According to GLLB-SC, Sr4OI6 (P63mc) has a calculated excess of the least direct gap over the band gap in GLLB-SC of 0.00 eV.

At the HSE06 level, monoclinic ordered Sr0.8Ca0.2O (C2/m) shows a calculated least direct gap of 4.99 eV, a density of 4.75 g/cm³ and an energy above competing phases of 18 meV/atom.

At the r2SCAN+D4 level, orthorhombic PNH5Cl (Pmn2_1) shows a volume of 12.5 Å³/atom.

According to a learned potential, quasi-harmonic to first order, on a structure that the potential relaxed and DFT didn't, BeFe2(TeO3)4 (I-42d) has a thermal expansion along c at 300 K by a learned potential of 8.5 10⁻⁶/K.

According to r2SCAN+rVV10, rhombohedral aluminum carbide has a calculated least direct gap of 2.38 eV.

At the r2SCAN+rVV10 level, cubic Tl2ReCl6 (thallium rhenium chloride) (Fm-3m) shows a calculated least direct gap of 1.96 eV.

At the r2SCAN+U level, monoclinic Co2Ga2O5 (cobalt gallium oxide) (C2/m) shows a net magnetic moment of 0.00 μB/atom.

When CsBF4 (Pnma) is measured, the formation enthalpy is -1887.8 kJ/mol (298 K). At the PBE level, CsBF4 (P4/nmm) shows a formation energy of -3.02 eV/atom.

According to r2SCAN+rVV10, TiFe2BeP (P4/nmm) (remark: the magnetic order is undecided) has a largest atomic moment of 2.46 μB, a magnetisation of 0.00 T, a size of the spin polarisation at Fermi level of 0.0 % and a lead of parallel spins over the best other order of -3 meV per magnetic atom.

According to r2SCAN+rVV10, tetragonal barium hexafluorophosphate (P-42_1m) has a calculated least direct gap of 8.85 eV.

At the r2SCAN level, M-fergusonite praseodymium niobate shows a shear modulus of 40 GPa and a Young's modulus of 108 GPa.

At the r2SCAN level, hexagonal Co2HfSi (cobalt hafnium silicide) (P6_3/mmc) shows a density of 10.04 g/cm³, an energy above competing phases of 137 meV/atom, a cohesive energy of 5.62 eV/atom and a states at Fermi level of 0.71 per eV per atom.

According to PBE, hexagonal intermetallic YNi2Al3 (P6/mmm) (non-spin-polarized) has a volume of 16.0 Å³/atom.

In experiments on Be2B (Fm-3m), the shear modulus is 123 GPa (ceramic, ultrasonic velocity). At the PBE level, antifluorite diberyllium boride shows a shear modulus of 113 GPa and a Young's modulus of 270 GPa.

According to r2SCAN+U+rVV10, monoclinic Ca2CoRuO6 (calcium cobalt ruthenium oxide) (C2/m) has a largest atomic moment of 1.50 μB, a magnetisation of 0.00 T and a lead of parallel spins over the best other order of -16 meV per magnetic atom.

According to r2SCAN, hexagonal NaPbAs (sodium lead arsenide) (P6_3mc) has a net magnetic moment of 0.00 μB/atom.

At the HSE06 level, orthorhombic CaAl2ThO6 (calcium aluminum thorium oxide) (Imm2) shows a volume of 10.4 Å³/atom.

According to HSE06, tetragonal NaCu3Se2 (sodium copper selenide) (P4/nmm) has a calculated band gap of 0.47 eV.

According to r2SCAN+rVV10, orthorhombic Rb2CuVS4 (rubidium copper vanadium sulfide) (Fddd) has a density of 3.32 g/cm³, an energy above competing phases of -22 meV/atom and a cohesive energy of 4.09 eV/atom.

At the PBE level, monoclinic BeAlVO4 (beryllium aluminum vanadium oxide) (C2/m) shows a shear modulus of 111 GPa and a Young's modulus of 280 GPa.

At the PBE level, tetragonal Mn4Pt4N (manganese platinum nitride) (P4/mmm) shows a density of 13.77 g/cm³, an energy above competing phases of 94 meV/atom, a cohesive energy of 5.11 eV/atom and a states at Fermi level of 0.40 per eV per atom.

At the r2SCAN+U level, monoclinic iron(III) tantalate (C2/m) shows a density of 6.51 g/cm³ and an energy above competing phases of 9 meV/atom.

At the r2SCAN+U level, monoclinic Cr4O5(OH)3 (Cm) shows a formation energy of -1.94 eV/atom.

Experiment gives BaMo6S8 (R-3) a volume of 19.54 Å³/atom (177 K, diffraction). At the PBE level, rhombohedral BaMo6S8 (barium molybdenum sulfide) (R-3) shows a volume of 20.0 Å³/atom.

At the r2SCAN level, monoclinic K3Na4Fe2S6 (potassium sodium iron sulfide) (C2/m) shows a net magnetic moment of 0.00 μB/atom.

According to PBE, C15b Laves phase MgCu4Sn has a shear modulus of 55.3 GPa and a Young's modulus of 140 GPa.

At the vdW-DF-cx level, TlTaBr6 (I-4) shows a formation energy of -0.89 eV/atom.

According to PBEsol, harmonic, Ba2MgF6 (I4/mmm) has a lowest optical phonon at Γ (negative if imaginary) by PBEsol of 75 cm⁻¹, a highest phonon at Γ without the LO shift by PBEsol of 534 cm⁻¹, a lowest phonon among the waves that double the cell (negative if imaginary) by PBEsol of -70 cm⁻¹, a most imaginary phonon (negative, or 0 if there is none) by PBEsol of -70 cm⁻¹ and a top of the phonon spectrum by PBEsol of 573 cm⁻¹.

According to r2SCAN+rVV10, tetragonal KH4Cl5 (I4_1/a) has a density of 1.57 g/cm³, an energy above competing phases of 18 meV/atom and a cohesive energy of 2.64 eV/atom.

According to HSEsol, hexagonal BaZnOTe (P6_3mc) has a formation energy of -1.79 eV/atom.

According to r2SCAN, K2Mo4O13 (P-1) has a formation energy of -2.18 eV/atom.

At the HSE06 level, rhombohedral CsCd4As3 (cesium cadmium arsenide) (R-3m) shows a net magnetic moment of 0.00 μB/atom.